Calculated properties

ordered ZrS₁.₅Te₀.₅ (Pm) / HSE06+D3(BJ) / computed min. direct gap 0.495 eV
Bi2OS2 (Ibam) / r2SCAN+D3(BJ) / computed min. direct gap 1.815 eV [experiment: Bi2OS2 (P4/nmm): optical gap = 0.99 eV (from a Tauc plot that assumes a direct transition, at an unstated temperature, by diffuse reflectance, on a powder)]
Ca₃HgZn₂Te₆ (P3m1) / DD-r2SCANH / computed min. direct gap 1.745 eV
ordered Cd₀.₃₇₅Zn₀.₆₂₅O (P3m1), keeping the Mg₃Zn₅O₈ lattice / HSE06 hybrid DFT / computed min. direct gap 1.084 eV
CdGa2HfO6 (P-3m1) / M06-HF / computed min. direct gap 9.965 eV
At₂Br (C2) / HSE06+D3(BJ) / computed min. direct gap 1.526 eV
ordered PtI₀.₅Br₁.₅ (P1), (001)-plane biaxial strain: -1% / r2SCAN meta-GGA / computed min. direct gap 1.581 eV
Cd₂GeTe₄ (I-4), keeping the Hg₂GeTe₄ lattice / DFT (PBEsol) / computed min. direct gap 0.451 eV
ordered Ga₀.₅Al₀.₅P₀.₅Sb₀.₅ (P-4m2) / r2SCAN meta-GGA / computed min. direct gap 0.712 eV
rhombohedral KNbO₃ (R3m) / HSE12s / computed min. direct gap 4.870 eV
CdIn₂PbAs₄ (I-42m) / HISS+SOC (remark: doubtful: the gap is so narrow that the bands may be crossed or inverted) / computed min. direct gap 0.100 eV
In₂GaN₃ (P-3m1), ε_biax = +2% in the (0001) plane, all other strains zero / DFT-LDA (remark: doubtful: the gap is so narrow that the bands may be crossed or inverted) / computed min. direct gap 0.402 eV
two-layer pseudowollastonite (CaSiO₃), (001)-plane biaxial strain: -1% / DFT (PBEsol) / computed min. direct gap 4.757 eV
ordered AgGaSe₀.₅S₀.₅Te (C2), (001)-plane biaxial strain: +0.5% / HSE06 hybrid DFT / computed min. direct gap 1.399 eV / E_strain 0.309 meV/atom / average in-plane stress (tensile positive) 0.368 GPa
Ag₂ZnSiO₄ (Pc) / HSE06 hybrid DFT / computed min. direct gap 2.301 eV
ordered Mg₀.₇₅Zn₀.₂₅O (C2/m), (010)-plane biaxial strain: +0.8% / HSE06 hybrid DFT / computed min. direct gap 5.479 eV
GeClBr (C2/m) / HSE06 hybrid DFT / computed min. direct gap 3.385 eV
Mg₃BN₃ (P4/mmm), ε_biax = +3% in the (001) plane, all other strains zero / r2SCAN meta-GGA / computed min. direct gap 0.718 eV
ordered In₀.₅Ga₀.₅S₀.₇₅Se₀.₂₅ (Cm), (100)-plane biaxial strain: +1% / rVV10 / computed min. direct gap 0.300 eV
BeZnTe₂ (P3m1), (0001)-plane biaxial strain: -0.75% / HSE06 hybrid DFT / computed min. direct gap 2.801 eV
CdCN₂ (R-3m), (11-20)-plane biaxial strain: +1.6% / DD-RSH-CAM / computed min. direct gap 4.342 eV
BaAlGaSe₄ (Ama2), +3% [001] uniaxial strain, lateral dimensions fixed / r2SCAN meta-GGA / computed min. direct gap 2.905 eV
ordered Ga₀.₅Al₀.₅N (P4/mmm), (100)-plane biaxial strain: -2% / HSE06 hybrid DFT / computed min. direct gap 3.665 eV
HgGa₂S₂Se₂ (C2), at a pressure of 1 GPa / GW (G0W0@r2SCAN) / computed min. direct gap 2.427 eV
ordered Cd₀.₅Zn₀.₅O (C222) / HSE06 hybrid DFT / computed min. direct gap 1.458 eV
SrGeAs₂O₈ (C2/m), keeping the BaGeAs₂O₈ lattice / HSE06 hybrid DFT / computed min. direct gap 4.933 eV
MgHgO2 (R-3m), at 12 GPa / HSE06 hybrid DFT / computed min. direct gap 3.487 eV
chalcopyrite MgSiP2 (I-42d), -1.5% uniaxial strain along [001] / DD-r2SCANH / computed min. direct gap 2.060 eV [experiment: unstrained MgSiP2 (I-42d): band gap = 2.2 eV]
Mg₂CdHgZn₂Te₆ (P2), (001)-plane biaxial strain: -1.2% / r2SCAN-L / computed min. direct gap 0.854 eV
Ba₂HfS₂Te₂ (I4/mmm) / revM06 / computed min. direct gap 2.237 eV
InGaS₂Se (Cm), (001)-plane biaxial strain: +2.25% / HSE06 hybrid DFT / computed min. direct gap 1.462 eV / E_strain 4.922 meV/atom / average in-plane stress (tensile positive) 1.324 GPa
BeSe (P6₃/mmc) / HSE06 hybrid DFT / computed min. direct gap 3.347 eV [experiment: BeSe (zincblende, F-43m): smallest direct gap = 5.5 eV (direct gap at zone centre)]